Simulation summary

[r2SCAN] cubic In2O3, +1.5% biaxial strain parallel to (111): lattice parameter a = 10.21 Å, volumetric mass density = 6.931 g cm⁻³, nearest-neighbor distance averaged over all atoms = 2.147 Å, shortest O–X distance (X in the first shell) = 2.123 Å, maximum first-shell O–neighbour separation r_max = 2.250 Å, strain along the (111) plane normal = -1.435 % [lab value: unstrained In2O3 (cubic, Ia-3): a = 10.11 Å, density = 7.12 g/cm³]
[r²SCAN-L] tetragonal Co2RhAl in P4/mmm: enthalpy of formation = -0.29 eV atom⁻¹
[vdW-DF3-opt1] Ti4Si3Pd in P4/mmm: volume = 14.4 Å³/atom
[BEEF-vdW] hexagonal Ti2PtAuIn2 in P-6m2: density of states within about 0.2 eV of the Fermi energy = 0.896 states/eV per atom
[r2SCAN] monoclinic NaTlFe2S4 in C2 (remark: doubtful: it relaxed to a cell whose proportions differ from the given one's by over 8%; without LO-TO splitting): highest-frequency Γ mode without LO–TO splitting = 384 cm-1
[MACE-MPA-0+D3(BJ) (machine-learned potential)] Cd5HgSe4Te2 in P3m1, +4.5% uniaxial strain along [11-20]: E_strain = 5.906 meV/atom, uniaxial stress (+ tensile, − compressive) = 1.324 GPa
[QSGW] orthorhombic ordered Ga0.75Al0.25P0.5Sb0.5 in Cmm2, uniaxial [001] strain of +4.5%: theoretical E_gap = 1.06 eV
[HSE06] orthorhombic SrMoO4 in Cmcm (remark: doubtful: it includes the strain energy of another functional's geometry): enthalpy of formation = -2.52 eV atom⁻¹ [lab value: SrMoO4 (I41/a): formation enthalpy = -371.3 kcal/mol (298 K)]
[PET-OMAD-S (machine-learned potential)] 3R-InCuO2: volume = 13.7 Å³/atom [lab value: volume = 13.60 Å³/atom (diffraction)]
[HSE06] monoclinic LuTaSe4 in P2/c: Se-site bond distance averaged over the first neighbor shell = 2.522 Å
[SevenNet-0 (machine-learned potential)] hexagonal CoZn2Al6 in P-62m (remark: doubtful: it relaxed to a cell whose proportions differ from the given one's by over 8%): enthalpy of formation = -0.19 eV atom⁻¹
[PET-MAD-S 1.6+D3(BJ) (machine-learned potential)] rhombohedral H6O2ICl in R3m, (0001) in-plane biaxial strain of -3%, no out-of-plane cell relaxation: E_strain = 4.000 meV/atom, mean in-plane stress (negative in compression) = -1.668 GPa